Calculated properties

[HSE06] SeTeW, two-dimensional (2D) nanosheet: electron affinity = 3.25 eV
[PBE] N₆Ta₅W (space group No. 162): density = 15.03 g/cm³, mean distance to the nearest neighbour = 2.230 Å, lattice constant a = 5.036 Å, lattice constant c = 5.896 Å, mean distance from the W site to its 6 nearest neighbours = 2.227 Å
[LDA] Cu₆STe₅ (space group No. 25), biaxially strained by +1% in the (001) plane: density of states within about 0.4 eV of the Fermi level = 0.499 states/eV per atom
[PET-MAD-S 1.6 (machine-learned potential)] C₃HfMoTa (space group No. 15), +1% uniaxial strain parallel to [010]: volume = 11.2 Å³ per atom
[PET-MAD-S 1.6 (machine-learned potential)] germanium, at p = 2.5 GPa: volume = 22.2 Å³ per atom [lab value: Ge (Fd-3m) at ambient pressure: volume 22.64 Å³/atom (298 K, diffraction)]
[PBEsol] AsNaTe₂ (space group No. 127): formation energy = -0.13 eV per atom
[WC] ordered Mg₀.₂₅Cd₀.₂₅Zn₀.₅O (space group No. 156), biaxially strained by +0.75% in the (112̄0) plane: calculated band gap = 0.46 eV
[PET-MAD-S 1.6 (machine-learned potential)] InAlN2 (space group Pmn21): volume = 12.7 Å³ per atom
[PBE+D3(BJ)] HfS₅Se₅V₄ (space group No. 156) (remark: doubtful): spin polarisation near the Fermi level = 33.83 %
[Stillinger-Weber (force field)] ordered HgS₀.₅Se₀.₅ (space group No. 115): lowest optical phonon at the zone centre (negative if imaginary) = 69.80 cm⁻¹
[PBE] C₂FeMnO₆ (space group No. 148): volume = 10.2 Å³ per atom
[PBE0] ordered GeS₀.₂₅Se₀.₇₅ (space group No. 6), biaxially strained by -3% in the (001) plane: calculated band gap = 1.28 eV [lab value: GeS0.25Se0.75 (alloy, Pnma): band gap 1.27 eV (nanostructure, diffuse reflectance)]
[LAK] ordered Ga₀.₅Al₀.₅As (space group No. 156), ε_biax = +3.6% in the (0001) plane, all other strains zero: mean electron effective mass = 0.08 electron masses
[LDA] manganese sulfide (space group No. 36) (remark: doubtful): mean electron effective mass = 1.20 electron masses
[LDA] Bi₂GaO₆Sc (space group No. 148), biaxially strained by -1% in the (0001) plane: calculated band gap = 2.35 eV
[GFN1-xTB (tight binding)] α-silicon nitride (space group No. 159), biaxially strained by -2% in the (0001) plane: calculated smallest direct gap = 5.110 eV [lab value: unstrained Si3N4 (P31c): optical gap 5.6 eV (powder, diffuse reflectance edge)]